Calculated properties

As measured, undoped HfS3 (monoclinic P2_1/m, P21/m) has a band gap of 2.45 eV (single crystal, UV-VIS absorption).
Q: What does HSE06+D3(BJ) give for Ti substituting for Hf in HfS3 [P21/m] (1 in 8)?
A: The calculated largest energy gap near the Fermi level is 1.837 eV and the calculated electronic gap between occupied and empty levels is 1.837 eV.